hexagonal germanium(IV) oxide, [11̄00], [112̄0] shear strain component = +4.5% | r2SCAN meta-GGA | energy relative to the unstrained cell: 1.672 meV/atom | shear stress: 0.880 GPa
copper mercury tin telluride Cu₂HgSnTe₄ (space group I4̄2m, #121) | BEEF-vdW | energy of formation: -0.12 eV per atom
intermetallic Ti₃NbMoAl (space group I4/mmm, #139) | HSE06 hybrid DFT | density of states within about 0.4 eV of the Fermi level: 0.957 states/eV per atom
Sn3SSe5 (space group R3) | GW (G₀W₀@HSE06) | calculated band gap: 1.67 eV [observed: Sn3SSe5 (alloy, P-3m1): optical gap = 1.41 eV (300 K, piezoreflectance)]
C54-titanium disilicide | PET-OMAD-S (machine-learned potential) | volume: 13.8 Å³ per atom [observed: volume = 14.14 Å³/atom (diffraction)]
zincblende beryllium monosulfide, (111)-plane biaxial strain: +1% | r2SCAN meta-GGA | volume: 14.7 Å³ per atom
cubic potassium metatantalate, initial structure: P4mm | PET-OMAD-S (machine-learned potential) | Poisson's ratio (Hill average): 0.242 | longitudinal speed of sound in a polycrystal: 7.081 km/s | transverse speed of sound in a polycrystal: 4.129 km/s | elastic Debye temperature: 585.0 K [observed: Poisson's ratio = 0.27, Debye temperature = 594 K (cubic perovskite, from elastic constants)]
YMg₂SbO₆ (space group R3̄, #148) | HSE06 hybrid DFT | calculated band gap: 5.61 eV
VNa₂I₃F (space group Immm, #71) | r2SCAN meta-GGA | net moment: 0.43 μB per atom
intermetallic Mg₂ScPd₃ (space group P4/mmm, #123) | HSE06 hybrid DFT | calculated band gap: 0.00 eV
zinc-blende BeSe (space group F-43m), +2.4% biaxial strain in the (111) plane, other dimensions held | r2SCAN meta-GGA (remark: without LO-TO splitting) | top optical phonon: 476 cm⁻¹ [observed: BeSe (F-43m): highest zone-centre phonon = 501 cm⁻¹ (film, Raman scattering)]
TiTaSiC₃ (space group P3m1, #156) | SCAN+rVV10 | energy of formation: -0.14 eV per atom
Ga₄HgSb₄Te (space group R3m, #160), uniaxially strained by -2% along [112̄0] | HSE06 hybrid DFT | calculated smallest direct gap: 0.448 eV | energy relative to the unstrained cell: 3.065 meV/atom | uniaxial stress, positive in tension: -1.647 GPa
TiMo₃C₂Ge₂ (space group P3m1, #156) | r2SCAN meta-GGA | density: 7.907 g/cm³ | mean distance to the nearest neighbour: 2.263 Å | lattice constant a: 3.144 Å | lattice constant c: 12.39 Å | mean distance from the Mo site to its 3 nearest neighbours: 2.129 Å
indium tin sulfide In₂SnS (space group I4̄2d, #122) | DFT (PBEsol) | volume: 30.5 Å³ per atom
intermetallic VRe (space group Pm3̄m, #221) | BEEF-vdW | energy of formation: -0.36 eV per atom
hexagonal Al₄SiC₄, uniaxially strained by +2% along [11̄00] | PET-OMat-S+D3(BJ) (machine-learned potential) | volume: 11.2 Å³ per atom [observed: unstrained Al4SiC4 (P63mc): volume = 11.20 Å³/atom (298 K, diffraction)]
r-BN (space group R3m), -1.5% uniaxial strain along [11-20] | r²SCAN+rVV10 | volume: 8.6 Å³ per atom [observed: unstrained BN (F-43m): volume = 5.91 Å³/atom (diffraction)]
intermetallic Sr₂ScAg₃ (space group P4/mmm, #123) | HSEsol (remark: without LO-TO splitting) | top optical phonon: 166 cm⁻¹
ZnPb₃STe₃ (space group Amm2, #38) | PBEsol0 | calculated smallest direct gap: 1.795 eV
tungsten titanium molybdenum telluride WTiMo₂Te₈ (space group Pmm2, #25) | DFT (PBEsol) (remark: doubtful: it includes the strain energy of another functional's geometry) | energy of formation: -0.21 eV per atom
Ga₂Al₃PAs₄ (space group Imm2, #44) | r2SCAN meta-GGA | lowest optical phonon at the zone centre (negative if imaginary): 71.03 cm⁻¹
W₄C₂SiGe (space group P6̄m2, #187) | DFT (PBEsol) | lowest optical phonon at the zone centre (negative if imaginary): 57.55 cm⁻¹
FeAs2 (space group Pnnm) | optB88-vdW | calculated band gap: 0.25 eV [observed: band gap = 0.2 eV (marcasite)]